| formula | space group | method | remark | ΔEf [eV atom⁻¹] | measured |
|---|---|---|---|---|---|
| PbBa4TeSe4 | I4/m | r²SCAN+rVV10 | - | -1.98 | - |
| CrAl2Y6N3 | C2/m | DFT-PBEsol | not the ground state | -0.83 | - |
| Nb2Hf2TiTaSi4 | P2/m | DFT (LDA) | doubtful: it includes the strain energy of another functional's geometry | -0.80 | - |
| In2BaSb | P4mm | DFT-r2SCAN | - | -0.64 | - |
| stannite-type InCuZn2S4 | - | PET-OMat-S (machine-learned potential) | - | -0.65 | - |
| Zn2Sc | P6/mmm | rSCAN | doubtful: it includes the strain energy of another functional's geometry | -0.42 | - |
| Mo5TiSb2 | P-4m2 | r²SCAN+SOC | - | -0.09 | - |
| Ga2CuAuO4 | P-6m2 | DFT-HSE06 | - | -1.31 | - |
| OsOI2 | Immm | SevenNet-0 (machine-learned potential) | doubtful: it includes the strain energy of another functional's geometry | -0.42 | - |
| Rb2SCl6 | Fm-3m | DFT-r2SCAN | - | -1.20 | - |
| InTa2 | I4/mmm | PET-OMat-S (machine-learned potential) | - | 0.12 | - |
| Mg2RbCsAs2 | P4mm | PET-OMAD-S (machine-learned potential) | - | -0.68 | - |
| Sb2SSeTe | P21/m | vdW-DF-cx | doubtful: it includes the strain energy of another functional's geometry | -0.24 | - |
| CoLu2MgO6 | R-3 | DFT-r2SCAN | - | -2.80 | - |
| AuBa2N | R-3m | DFT-r2SCAN | - | -0.71 | - |
| W2InLuO8 | P-3m1 | DFT-r2SCAN | - | -2.47 | - |
| In2CdSe4 | I422 | DFT-r2SCAN | - | -0.49 | - |
| PdBaSiGe2 | I4mm | DFT-HSE06 | - | -0.58 | - |
| PdCu | R-3m | PET-MAD-S 1.6 (machine-learned potential) | - | -0.09 | PdCu (Pm-3m): formation enthalpy -25.3 kJ/mol |
| CaSO2 | Aea2 | DFT-HSE06 | - | -1.88 | - |
| Be3Sr3SbAs2H3 | R3 | PET-OMAD-S (machine-learned potential) | - | -0.71 | - |
| Cu2CaGeSe4 | I-42m | OFR2 | - | -0.65 | - |
| La2CuAg | R3m | DFT-HSE06 | - | -0.02 | - |
| Mg2TeS | Cm | SCAN+rVV10 | - | -1.28 | - |
| Al3Ag2Ba | P6/mmm | DFT-PBEsol | - | -0.28 | - |
| Sr2Zn3Al | P-6m2 | DFT-HSE06 | - | -0.21 | - |
| BAl3PSb3 | R3m | DFT-PBEsol | - | 0.23 | - |
| Sn2ZnLaSi | I4mm | DFT-r2SCAN | - | -0.27 | - |
| CsClF | I4/mmm | PET-MAD-S 1.6 (machine-learned potential) | - | -2.02 | - |
| Co10NbTi | C2/m | DFT-PBEsol | - | -0.12 | - |
| Al2NbTi3C2 | P3m1 | r²SCAN+D3(BJ)-ATM+SOC | - | -0.79 | - |
| SnSi7C8 | F-43m | vdW-DF2 | - | -0.05 | - |